With PBE0, we obtain for cubic ordered Mg$_{2}$Ge$_{0.5}$Si$_{0.5}$O$_{4}$ (F$\bar{4}$3m, #216) (lattice parameters set to Mg$_{4}$SnSiO$_{8}$ values) a calculated electronic band gap of 5.98 eV.
Calculations on tetragonal CuNiSn (I4/mmm, #139) (lattice parameters set to CuAuSn values) with PBE yield a mean NN distance of 2.671 angstrom and an average distance from the Ni site to its 9 nearest neighbors of 2.801 angstrom.
With PBE, we obtain for alpha-Ga$_{4}$GeO$_{8}$ (C2/m, #12) (pressure: 6 GPa) a hole effective mass (harmonic mean over directions) of 3.313 m0.
With r2SCAN+rVV10, we obtain for ZrMoN2 (P-6m2) (-2% biaxial strain in the (10-10) plane) (remark: doubtful) a Fermi-surface average of v$_{F}$ of 2.665 10⁵ m/s.
Calculations on cubic NaMoC$_{3}$ (Pm$\bar{3}$m, #221) with LDA yield an electronic density of states near the Fermi level (within about 0.2 eV) of 0.687 states/eV per atom, an elastic constant C$_{11}$ of 387.3 GPa, an elastic constant C$_{12}$ of 29.98 GPa and an elastic constant C$_{44}$ of -2.32 GPa.
Calculations on orthorhombic ordered W$_{0.75}$Mo$_{0.25}$Se$_{2}$ (Imm2, #44) with r²SCAN yield a hole effective mass (harmonic mean over directions) of 0.878 m0.
With PBE, we obtain for orthorhombic RuNbO$_{4}$ (Cmmm, #65) a ΔH$_{f}$ of -1.84 eV/atom.
With PBE+D3(BJ), we obtain for monoclinic calcium bromide chloride (P2/m, #10) ((001) in-plane biaxial strain of +2.4%) a calculated electronic band gap of 4.74 eV.
With PBE, we obtain for trigonal Al$_{3}$AsSb$_{2}$ (P3m1, #156) a B$_{0}$ of 54 GPa.
With PBE, we obtain for rhombohedral ZnGeTi$_{2}$O$_{6}$ (R3, #146) an average electron effective mass of 1.82 m0.
As measured, unstrained BaSe (Fm-3m) has a band gap of 3.6 eV. Calculations on rock-salt barium selenide (Fm$\bar{3}$m, #225) (ε_[111] = +2.4%, uniaxial) with RPBE yield a calculated electronic band gap of 2.05 eV.
Calculations on tetragonal ordered CdSe$_{0.5}$S$_{0.5}$ (P$\bar{4}$m2, #115) (ε_[100] = -1%, uniaxial) with CHGNet 0.3.0+D3(BJ) (machine-learned potential) yield a lowest optical-branch frequency at the BZ center (negative for an imaginary mode) of 45.29 1/cm.
With HSE06, we obtain for tetragonal Al$_{3}$NP$_{2}$ (I$\bar{4}$m2, #119) a calculated electronic band gap of 1.60 eV.
Calculations on CoNi2TiAl4 (Pmmm) with SevenNet-l3i5 (machine-learned potential) yield a ΔH$_{f}$ of -0.56 eV/atom.
With r²SCAN, we obtain for Pb3HfTi2O9 (Cmmm) (at 4 GPa) a calculated electronic band gap of 2.45 eV.
With r2SCAN+D3(BJ), we obtain for orthorhombic AgNS$_{2}$ (Imm2, #44) (pressure: 2 GPa) a longest Ag–X distance (X = first-shell neighbor) of 2.125 angstrom and a (V − V$_{0}$)/V$_{0}$ of -5.953 %.
Calculations on SrCuFeO3 (P2/m) with PBEsol yield a V/N of 13.7 Å³/atom.
With WC, we obtain for W6C5 (C2/m) an electronic density of states near the Fermi level (within about 0.4 eV) of 0.346 states/eV per atom.
With HSE06, we obtain for orthorhombic Li$_{2}$AgCl$_{3}$ (Immm, #71) ((100) in-plane biaxial strain of +2.4%) a calculated electronic band gap of 4.19 eV.
With PBE, we obtain for trigonal InGaAlAs$_{3}$ (P3m1, #156) a shear modulus (VRH average) of 33.46 GPa, an aggregate Young's modulus Y (VRH) of 83.98 GPa, an elastic constant C$_{11}$ of 106.1 GPa, an elastic constant C$_{12}$ of 34.89 GPa, an elastic constant C$_{13}$ of 28.51 GPa and an elastic constant C$_{33}$ of 118.4 GPa.
Calculations on monoclinic ordered Mg$_{0.5}$Zn$_{0.5}$SnO$_{3}$ (Pm, #6) with vdW-DF (remark: doubtful) yield a hole effective mass (harmonic mean over directions) of 0.918 m0.
With PBE+U, we obtain for monoclinic V$_{4}$MnO$_{10}$ (C2/m, #12) a magnetization M of 0.47 μ_B/atom.
Calculations on orthorhombic Ru$_{3}$Cu$_{2}$NiAl$_{6}$ (Cmmm, #65) with PBEsol yield a V/N of 12.9 Å³/atom.
With HSE06@PBE, we obtain for rhombohedral ordered In$_{0.5}$Ga$_{0.5}$AlO$_{3}$ (R3, #146) a calculated electronic band gap of 4.64 eV.
With r2SCAN+rVV10, we obtain for monoclinic ordered GeS$_{0.25}$Se$_{0.25}$Te$_{0.5}$ (Pm, #6) ((001) in-plane biaxial strain of -1.6%) a V/N of 24.8 Å³/atom.
Calculations on trigonal ordered AlTe$_{0.25}$Se$_{0.5}$S$_{0.25}$ (P3m1, #156) with HSEsol yield a calculated electronic band gap of 1.23 eV.
Experimentally, Ti3Al (P63/mmc) has a volume of 16.72 Å³/atom (300 K, diffraction). With SevenNet-l3i5 (machine-learned potential), we obtain for tetragonal trititanium aluminide (I4/mmm, #139) a V/N of 16.7 Å³/atom.
Calculations on thortveitite (scandium disilicate) (C2/m, #12) with PBEsol yield a minimum distance from Sc to its nearest neighbors of 2.078 angstrom and a longest Sc–X distance (X = first-shell neighbor) of 2.175 angstrom.
With BLYP, we obtain for monoclinic Ga$_{6}$SbBi$_{5}$ (Cm, #8) (ε_[010] = -3%, uniaxial) a V/N of 35.2 Å³/atom.
Calculations on hexagonal CdC$_{6}$ (P6/mmm, #191) with PBE yield an elastic constant C$_{11}$ of 410.3 GPa, an elastic constant C$_{12}$ of 85.91 GPa, an elastic constant C$_{13}$ of -0.18 GPa, an elastic constant C$_{33}$ of 2.11 GPa and an elastic constant C$_{44}$ of 0.09 GPa.
Calculations on Pb2FeB2O6 (P21/c) with r²SCAN yield a magnetization M of 0.36 μ_B/atom.
With rVV10, we obtain for GeBi2Ga2Te7 (P-3m1) a lowest optical-branch frequency at the BZ center (negative for an imaginary mode) of -72.66 1/cm.